Q: What does PET-MAD-S 1.6 (machine-learned potential) give for monoclinic Ga2AsN (Cm)?
A: The ΔE_f is -0.3 eV atom⁻¹.

Task: estimate the HSE06@PBE result for rhombohedral ordered Cd0.5Zn0.5Se0.5Te0.5 (R3m).
Answer: calculated minimum direct energy gap 1.464 eV

Task: estimate the rVV10 result for a chlorine substitutional on selenium (ClSe) (site 2 of 2) in trigonal ordered MoSe0.5Te1.5 (P3m1) (with 25% chlorine).
Answer: unit-cell edge length a 3.532 angstrom, c-axis lattice parameter 27.91 angstrom, mean dopant–neighbour distance over the 3 closest atoms 2.668 angstrom and volumetric strain based on volume per atom -0.231 %

Task: estimate the DFT (PBEsol) result for trigonal B3N2P (11-20) (P3m1) (5.5 Å thick film).
Answer: EA 4.2 eV

Q: What does DFT (PBE) give for a neutral vacancy on the nitrogen sublattice (VN) (next to 6 Zr) in rhombohedral ordered Hf0.6Zr0.4N (R-3m) (30-atom supercell)?
A: The mean outward relaxation of the nearest neighbours around the defect is 0.058 angstrom and the largest displacement of a host atom is 0.063 angstrom.

Q: What does r2SCAN meta-GGA give for Ti2WGe6 (C222)?
A: The unit-cell edge length a is 4.891 angstrom, the unit-cell parameter b is 8.477 angstrom, the c-axis lattice parameter is 6.706 angstrom, the crystallographic density D_x is 8.545 g cm⁻³, the mean nearest-neighbour (NN) spacing is 2.633 angstrom and the average distance from Ge to its 10 nearest neighbors is 2.752 angstrom.

In experiments on Ni (Fm-3m), the ordered moment is 0.6 μB (for Ni, reduced to saturation at 0 K).
Q: What does revPBE give for Ni (Fm-3m)?
A: The density of states within about 0.4 eV of the Fermi energy is 1.516 states/eV per atom, the near-E_F spin polarization is -71.90 % and the maximum site-projected spin moment is 0.667 Bohr magnetons.

Task: estimate the DFT-LDA result for a neutral boron-on-nitrogen antisite (BN) in rhombohedral B2NP (R3m) (vs. pure elements, 28 atoms/cell) (remark: doubtful: it includes the strain energy of another functional's geometry).
Answer: E_form 2.8 eV

In experiments on InTe (Fm-3m), the volume is 29.22 Å³/atom (diffraction).
Task: estimate the PET-MAD-S 1.6 (machine-learned potential) result for NaCl-type InTe.
Answer: average volume per atom 30 Å3/atom

Q: What does PET-OMat-S (machine-learned potential) give for monoclinic ordered PtGe0.125Si0.875 (Pm)?
A: The highest Γ-point phonon frequency of the simulation cell is 402.2 cm-1.

Q: What does DFT (PBEsol) give for CuPt-ordered Ga0.5Al0.5As (11-20) (8.0 Å thick film)?
A: The EA is 4.2 eV.

Task: estimate the SevenNet-0 (machine-learned potential) result for rhombohedral ZnCuSe2 (R3m).
Answer: average volume per atom 22 Å3/atom